crystal; symmetry; case; method; remark; result; expt.
Ta2NbW5; Pmm2; -; PET-OMAD-S (machine-learned potential); without LO-TO splitting; top zone-centre optical mode 286 1/cm; -
Co2N (dicobalt nitride); Pnnm; -; r2SCAN; -; D(E) averaged from about 0.2 eV below to about 0.2 eV above E_F 0.792 states/eV per atom; -
GeSn3O8; Pmmm; constrained to the HfSn3O8 lattice; PBE0; -; calculated minimum direct band gap 2.601 eV; -
LaRhSi; P4/nmm; -; PET-OMat-S (machine-learned potential); -; bulk elastic modulus 63 GPa; -
LaCoH6; R-3m; -1.5% (0001) biaxial strain, out-of-plane dimension fixed; HSE06; -; calculated minimum direct band gap 3.384 eV; -
CoB (cobalt monoboride); Pnma; +1.5% biaxial strain parallel to (010); r2SCAN; -; "unit-cell edge length a 5.190 Å; b 3.004 Å; unit cell dimension c 3.940 Å; theoretical density 7.541 g/cc; mean NN distance 1.957 Å; smallest first-neighbour distance of boron 1.823 Å"; "CoB (Pnma): a = 5.243, b = 3.037, c = 3.948 Å (diffraction, on the paper's own axes); unstrained CoB (Pnma): density 7.25 g/cm³ (291 K)"
HfTaTi2N4; Pmm2; constrained to the HfZrTi2N4 lattice; r2SCAN; -; "mean NN distance 2.185 Å; average distance from the Ta site to its 6 nearest neighbors 2.205 Å"; -
Sn2GeS2Se4; P3m1; -; PET-OMAD-S+D3(BJ) (machine-learned potential); doubtful: it relaxed to a cell whose proportions differ from the given one's by over 8%; formation energy -0.35 eV atom⁻¹; -
ZnAu2GeS2Se2; C2; -; r²SCAN+D3(BJ); doubtful: it includes the strain energy of another functional's geometry; formation energy -0.38 eV atom⁻¹; -
LiAlS2 (lithium aluminum disulfide); I-42d; -; AFQMC; -; cohesive energy E_c 4.340 eV atom⁻¹; -
Ta3Sb2; R-3m; -; r2SCAN; -; D(E) averaged from about 0.2 eV below to about 0.2 eV above E_F 0.548 states/eV per atom; -
Sr2SnSe3; P-3m1; -; r2SCAN; without LO-TO splitting; top zone-centre optical mode 182 1/cm; -
BeCdSeTe; Pmm2; +0.5% strain applied along the [001] axis; PBEsol; doubtful; static k value 10.9; -
Pb2SSe; R-3m; -; AM05; -; volume per atom 27.8 Å3/atom; -
NiRhCu8; P2/m; -; r2SCAN; -; D(E) averaged from about 0.2 eV below to about 0.2 eV above E_F 0.508 states/eV per atom; -
Cu2AlBS4; I-4; +0.8% biaxial strain in the (001) plane; SevenNet-0 (machine-learned potential); -; volume per atom 16.5 Å3/atom; -